Simulation summary

crystal  symmetry  system  functional  remark  result  experiment
AsSeCl  -  neutral Cl vacancy defect in a sheet, 36-atom simulation cell  WC  doubtful  E_vac − E_VBM 5.01 eV  -
NbPdAu7 intermetallic  Imm2, no. 44  -  PET-OMAD-S (machine-learned potential)  -  ΔHf -0.05 eV atom⁻¹  -
KBa2BiO5  Immm  (100) surface, 8.6 Å film  hybrid DFT (HSE06)  -  E_vac − E_VBM 4.90 eV  -
hafnium titanium carbide HfTi4C5  C2/m, no. 12  neutral C vacancy defect (next to 2 Hf and 4 Ti), 30-atom supercell, referenced to the pure elements  r²SCAN+SOC  doubtful: it includes the strain energy of another functional's geometry  E_form 1.04 eV  -
Cu2SiSeTe2  Cmc2_1, no. 36  -  WC  doubtful  conduction-band effective mass 0.43 m_0  -
barium magnesium gold germanide Ba2MgAu3Ge4  P-4m2, no. 115  -  hybrid DFT (HSE06)  -  average DOS within approximately ±0.4 eV of the Fermi level 0.311 states/eV per atom  -
Mn4IrPt3Sn4 intermetallic  P-43m, no. 215  -  PET-OMat-S (machine-learned potential)  -  mean atomic volume 19.8 Å^3/atom  -
calcium manganese fluoride CaMnF6  C2/m, no. 12  (010) surface plane, 5.7 Å thick layer  DFT (PBEsol)  -  net magnetization 0.38 μB per atom  -
BaZrO3  R-3c  -  PET-OMAD-S (machine-learned potential)  -  mean atomic volume 14.6 Å^3/atom  BaZrO3 (Pm-3m): volume 14.73 Å³/atom (diffraction)
tellurium (Te)  P3_121, no. 152  Be on a lattice site, x_Be = 11.1%  DFT (r2SCAN)  -  average bond length at the dopant site (2 nearest neighbors) 2.411 angstrom; volumetric strain based on volume per atom -6.804 %  -
lithium uranium iron phosphide LiUFe4P4  Cmmm, no. 65  -  SevenNet-0 (machine-learned potential)  -  mean atomic volume 13.2 Å^3/atom  -
Rb2PdBr3I  Amm2, no. 38  -  LAK  -  ΔHf -1.48 eV atom⁻¹  -
strontium nickel arsenide SrNiAs2  Cmcm, no. 63  -  MACE-MPA-0 (machine-learned potential)  -  B0 71 GPa  -
Mg3NiO4  Pm-3m  -  r²SCAN+rVV10  -  largest local magnetic moment (spin contribution) 1.570 Bohr magnetons  -
calcium silver fluoride Ca3Ag2F8  P2/m, no. 10  (100) surface plane, 20.0 Å thick layer  DFT-LDA  doubtful: the result may owe much to the strain of another method's geometry  computed bandgap energy 1.84 eV  -
titanium tin platinum selenide TiSnPt2Se8  P-1, no. 2  Nb at the Pt position, 1 out of 4  hybrid DFT (HSE06)  doubtful: it includes the strain energy of another functional's geometry  substitution energy -0.64 eV  -
zirconium gold germanide ZrAuGe2  P4/nmm, no. 129  -  hybrid DFT (HSE06)  -  average DOS within approximately ±0.4 eV of the Fermi level 0.363 states/eV per atom  -
barium vanadium nickel phosphide BaVNiP2  I-4m2, no. 119  (100) surface plane, 5.8 Å thick layer  hybrid DFT (HSE06)  -  computed bandgap energy 0.00 eV  -
Ca4MgIn3 intermetallic  R-3m, no. 166  Sn at the In position (14-fold site), 1 out of 12  rMS-RPBEl  doubtful: it includes the strain energy of another functional's geometry  substitution energy -0.37 eV  -
Pd2Ni5 intermetallic  R-3m, no. 166  Co at the Ni position (site 1 of 3), x_Co = 20%  DFT-LDA  -  average DOS within approximately ±0.4 eV of the Fermi level 1.457 states/eV per atom; degree of spin polarisation around EF -56.25 %; cell spin magnetic moment 4.699 Bohr magnetons; largest local magnetic moment (spin contribution) 1.743 Bohr magnetons  -
Sc4InAlN6  Pm  neutral Sc vacancy (site 1 of 4), 24-atom cell  DFT (r2SCAN)  -  computed largest spacing between adjacent energy levels near the Fermi level 1.805 eV; computed energy gap between occupied and unoccupied states 0.000 eV  -
PVS4  C2/m  -  DFT-LDA  -  net magnetization 0.00 μB per atom  -
ZrTiIr2Co2Zn2  P-4m2, no. 115  Na at the Zr position, 1 out of 4  DFT (r2SCAN)  -  average DOS within approximately ±0.4 eV of the Fermi level 0.417 states/eV per atom  -
Zr6FeGaSn intermetallic  P-6, no. 174  -  DFT-LDA  doubtful: the average over energy may be far from the value at the Fermi level itself, and can even change the other way  average DOS within approximately ±0.4 eV of the Fermi level 1.070 states/eV per atom  -
MoPt2SiGe2  Pmc2_1, no. 26  neutral Ge vacancy defect (next to 2 Ge, 1 Mo and 5 Pt), 24-atom simulation cell  DFT (r2SCAN)  -  mean radial displacement of the defect's first coordination shell (positive outward) -0.051 angstrom; maximum displacement of a host atom from its unrelaxed position 0.111 angstrom  -
Sc7In intermetallic  Fm-3m, no. 225  neutral Sc vacancy defect (next to 12 Sc), supercell of 32 atoms, under scandium-rich conditions  PET-OMat-S (machine-learned potential)  -  E_form 1.76 eV  -
Hf3Ru2Pd  -  (101) film, about 12 Å thick ({310} on the underlying cubic axes), with Fe for the outermost Ru  DFT (PBEsol)  -  average DOS within approximately ±0.2 eV of the Fermi level 0.716 states/eV per atom; degree of spin polarisation around EF 1.54 %; largest local magnetic moment (spin contribution) 0.504 Bohr magnetons  -
indium(III) phosphide (InP)  P4_2/mnm, no. 136  (100) surface plane, 17.9 Å thick layer  hybrid DFT (HSE06)  -  computed bandgap energy 1.74 eV  bulk InP (sphalerite, F-43m): band gap 1.35 eV (at Γ)
Zr4SiC2  Cmcm, no. 63  -  r²SCAN+SOC  -  computed bandgap energy 0.00 eV  -
Ta2W  I4/mmm  (001) surface, 19.5 Å film  mBEEF  -  average DOS within approximately ±0.2 eV of the Fermi level 0.879 states/eV per atom  -
BaRhPt2Ga4 intermetallic  R-3m, no. 166  -  HISS  -  average DOS within approximately ±0.2 eV of the Fermi level 0.394 states/eV per atom  -
LiMgBN2  I-4m2, no. 119  (100) surface plane, 11.3 Å thick layer  DFT-LDA  doubtful: it includes the strain energy of another functional's geometry  γ_surf 0.82 J/m²  -